Calculated properties

| Formula | Symmetry | Case | Functional | Remark | Result | measured |
|---|---|---|---|---|---|---|
| Hf3Zr2SSe9 | P3m1, No. 156 | - | rVV10 | - | bulk modulus 36 GPa | - |
| Cs2MgCdBr6 | Fm-3m, No. 225 | - | PBEsol | - | formation energy per atom -1.57 eV/atom | - |
| SnSi9 | Imm2 | on the lattice of GeSi9 | r2SCAN | - | mean nearest-neighbor separation 2.335 Å; average Sn-site bond length (4 nearest neighbors) 2.519 Å | - |
| LiInP | P-3m1, No. 164 | - | HSE12 | - | calculated Eg (direct) 1.523 eV | - |
| MgBe2Se3 | Cc, No. 9 | - | r2SCAN | - | formation energy per atom -1.07 eV/atom | - |
| Sr2BiSbO6 | R-3, No. 148 | - | BEEF-vdW | - | calculated E_gap 2.22 eV | - |
| beta1-Cu3Al | Fm-3m | +2% uniaxial strain along [001], other dimensions held | LDA | - | lowest zone-center optical phonon frequency (negative if imaginary) 156.2 1/cm | - |
| NaAu3TiS4 | P-43m | - | PET-MAD-S 1.6 (machine-learned potential) | - | lowest zone-center optical phonon frequency (negative if imaginary) 15.14 1/cm | - |
| BaYTe2F | P4/mmm, No. 123 | - | GLLB-SC | - | calculated E_gap 2.08 eV | - |
| Lu | P63/mmc | +1% biaxial strain in the (11-20) plane | MS2 | - | volume 28.2 Å3/atom | unstrained Lu (P63/mmc): volume = 29.50 Å³/atom (diffraction) |
| Pt4Hg | R-3m, No. 166 | - | PET-OMAD-S (machine-learned potential) | without LO-TO splitting | maximum zone-center phonon frequency (no LO-TO splitting) 183 1/cm | - |
| PtSn | P6_3/mmc, No. 194 | cell parameters taken from TiSn | rVV10 | - | lowest zone-center optical phonon frequency (negative if imaginary) 38.81 1/cm | - |
| ZrTiZn | P4/mmm, No. 123 | - | PBEsol | - | product of resistivity and electron mean free path in the ab plane 10.72 10⁻¹⁶ Ω m²; c-axis resistivity–mean free path product 15.01 10⁻¹⁶ Ω m²; isotropic Poisson ratio (VRH) 0.392; polycrystalline longitudinal sound velocity 4.696 km/s; polycrystalline transverse sound velocity 1.977 km/s; θD from the mean sound velocity 255.4 K | - |
| GaAl3N4 | R-3m, No. 166 | +0.75% uniaxial strain parallel to [1-100] | r2SCAN | - | volume 8.6 Å3/atom | - |
| Hg2Pb2Te3Se | Fmm2, No. 42 | - | HSE06 | - | calculated E_gap 0.53 eV | - |
| Sc2Se3 | R-3 | - | r²SCAN+D3(BJ) | - | volume 24.1 Å3/atom | - |